Computed values

Calculations on wurtzite BeO (No. 186) ((112̄0) biaxial strain, ε = -0.75%) with SCAN yield a volume of 6.7 Å³ per atom. In experiments on unstrained BeO (P63mc), the volume is 6.90 Å³/atom (diffraction).

With r2SCAN, we obtain for GaAl5N6 (P3m1) (remark: without LO-TO splitting) a highest zone-center phonon frequency of 880 cm⁻¹.

Calculations on SiSSe (No. 12) ((001) in-plane biaxial strain of -4.5%, no out-of-plane cell relaxation) with DD-r2SCANH yield a calculated band gap of 4.06 eV.

With LDA, we obtain for AlRuCl₆ (No. 166) (uniaxial strain ∥ [0001]: +2%) (remark: not the ground state) a largest spin moment on one atom of 0.726 μB.